Within r²SCAN, YGa2InN4 (P2/m) is found to have a volume of 11.5 Å³ per atom.
Within PET-OMAD-S (machine-learned potential), TaW3Si3Ge (Pmm2) (under biaxial strain of -2.4% in the (100) plane) is found to have a volume of 14.7 Å³ per atom.
Within GGA-PBEsol, AuCu5Sn6 (C2/m) (+1% [100] uniaxial strain) is found to have a volume of 19.1 Å³ per atom.
TiSn3S2Se6 (P3m1) was studied in PET-MAD-S 1.6+D3(BJ) (machine-learned potential), where its volume equals 24.4 Å³ per atom.
Within MACE-MPA-0 (machine-learned potential), SnGe5 (P3m1) (under an applied pressure of 6 GPa) is found to have a volume of 23.4 Å³ per atom.
Within PBE+D3(BJ), CuBiCl4 (C2/m) is found to have a volume of 25.2 Å³ per atom.
Hg2SSe (P3m1) was studied in GGA-PBE, where its volume equals 28.9 Å³ per atom.
Within PET-OMAD-S (machine-learned potential), Sn2Si3C5 (R3m) is found to have a volume of 12.5 Å³ per atom.
La4TiCr2O12 (R-3) was studied in PBE+U, where its volume equals 12.3 Å³ per atom.
Within GGA-PBE, Al2PAs (P3m1) is found to have a volume of 22.3 Å³ per atom.
Within PET-OMAD-S (machine-learned potential), cubic perovskite BaTiO3 (-1.2% [111] uniaxial strain) is found to have a volume of 12.5 Å³ per atom. Experiment gives unstrained BaTiO3 (Pm-3m) a volume of 12.89 Å³/atom (diffraction).
Within GFN1-xTB (tight binding), Ga2Al2PAs3 (Cm) (-1% [100] uniaxial strain) is found to have a volume of 22.4 Å³ per atom.
Ge3Sb4 (P6_3/m) was studied in PET-OMAD-S (machine-learned potential), where its volume equals 32.3 Å³ per atom.
Within GGA-PBEsol, rhombohedral CdSnO3 (under biaxial strain of +2% in the (10-10) plane) is found to have a volume of 13.3 Å³ per atom.
Within AM05, CuFeCl4 (Cmmm) (remark: doubtful: it relaxed to a cell whose proportions differ from the given one's by over 8%) is found to have a volume of 21.9 Å³ per atom.
In2PSb (R3m) was studied in GGA-PBE, where its volume equals 31.6 Å³ per atom.